Formula, Symmetry, measured, Functional, Remark, Result
NaLi2Ba3H9, P-3m1, -, hybrid DFT (HSE06), -, calculated min. direct gap 3.64 eV; calculated band gap with SOC 3.19 eV
Tl2Se3O7, P-1, -, DFT (r2SCAN), -, calculated min. direct gap 3.71 eV; calculated band gap with SOC 3.62 eV
SrAlF5, P212121, -, hybrid DFT (HSE06), -, calculated min. direct gap 9.82 eV; calculated band gap with SOC 9.82 eV
Sc4N2S3, C2/m, -, hybrid DFT (HSE06), -, calculated min. direct gap 2.45 eV; calculated band gap with SOC 2.41 eV
Cs2Bi2ZnS5, Pnma, -, r2SCAN+rVV10, -, calculated min. direct gap 2.07 eV; calculated band gap with SOC 1.39 eV
Ge3SiO8, P3221, -, hybrid DFT (HSE06), -, calculated min. direct gap 5.88 eV; calculated band gap with SOC 5.85 eV
Li6V2OF11, P1, -, hybrid DFT (HSE06), -, calculated min. direct gap 2.84 eV
CaAgF3, Pnma, -, hybrid DFT (HSE06), -, calculated min. direct gap 4.32 eV; calculated band gap with SOC 4.14 eV
Rb2P2S6, Immm, -, hybrid DFT (HSE06), -, calculated min. direct gap 2.76 eV; calculated band gap with SOC 2.74 eV
K2FeCl2F2, C2/m, -, hybrid DFT (HSE06), -, calculated min. direct gap 4.54 eV
Ca11InSb9, Iba2, -, hybrid DFT (HSE06), -, calculated min. direct gap 1.38 eV; calculated band gap with SOC 1.25 eV; calculated minimum direct band gap with spin-orbit coupling 1.33 eV
GdBi2AuO6, P2/m, -, DFT (r2SCAN), -, calculated min. direct gap 1.59 eV; calculated band gap with SOC 1.27 eV
Cs4Mn3Cl10, I4/mmm, -, hybrid DFT (HSE06), -, calculated min. direct gap 5.54 eV
SrMn2AsP, I4mm, -, hybrid DFT (HSE06), -, calculated min. direct gap 1.26 eV
BaSr2MgBr8, P2/m, -, hybrid DFT (HSE06), -, calculated min. direct gap 5.11 eV; calculated band gap with SOC 5.02 eV
Li3V(HPO4)(PO4)(OH), C2/m, -, hybrid DFT (HSE06), -, calculated min. direct gap 3.47 eV
C24H16Cl2Cu2N2O2, P-1, -, hybrid DFT (HSE06), -, calculated min. direct gap 2.23 eV; calculated band gap with SOC 1.95 eV
CsCmTe2, P63/mmc, -, hybrid DFT (HSE06), -, calculated min. direct gap 2.01 eV; calculated band gap with SOC 1.75 eV
MgZnMnF6, P-31c, -, hybrid DFT (HSE06), -, calculated min. direct gap 5.28 eV
K3HoSi3O9, Pmn21, -, hybrid DFT (HSE06), 4f levels left out, calculated min. direct gap 5.49 eV
PtGaF6, P-1, -, hybrid DFT (HSE06), -, calculated min. direct gap 3.16 eV
C13H11BrF3NO4, P-1, -, hybrid DFT (HSE06), -, calculated min. direct gap 4.31 eV; calculated band gap with SOC 4.30 eV
Rb2Tl2Te3, C2/m, -, hybrid DFT (HSE06), -, calculated min. direct gap 0.21 eV; calculated band gap with SOC 0.13 eV; calculated minimum direct band gap with spin-orbit coupling 0.16 eV
Tl3Mg2VF9, P-3m1, -, hybrid DFT (HSE06), -, calculated min. direct gap 2.90 eV; calculated band gap with SOC 2.69 eV
Fr2AgAsI6, Fm-3m, -, hybrid DFT (HSE06), -, calculated min. direct gap 1.76 eV; calculated band gap with SOC 0.70 eV; calculated minimum direct band gap with spin-orbit coupling 1.44 eV
Tl3Bi2InSe6, C2/m, -, r2SCAN+rVV10, -, calculated min. direct gap 1.27 eV; calculated band gap with SOC 0.53 eV
PbPuO4, Pbcm, -, hybrid DFT (HSE06), -, calculated min. direct gap 2.02 eV
CsPbBrCl2, P4/mbm, "CsPbBrCl2 (alloy, Pnma): band gap = 2.88 eV", hybrid DFT (HSE06), -, calculated min. direct gap 2.61 eV; calculated band gap with SOC 1.71 eV; calculated minimum direct band gap with spin-orbit coupling 1.71 eV
Zn2Ti3O8, P63mc, -, hybrid DFT (HSE06), -, calculated min. direct gap 4.11 eV; calculated band gap with SOC 4.04 eV
C10H10Cl5FeN2, Ama2, -, hybrid DFT (HSE06), -, calculated min. direct gap 2.95 eV
C2H9N9O, P-1, -, hybrid DFT (HSE06), -, calculated min. direct gap 5.59 eV; calculated band gap with SOC 5.55 eV
Rb4Ge3B6O17, Cc, -, hybrid DFT (HSE06), -, calculated min. direct gap 5.93 eV; calculated band gap with SOC 5.93 eV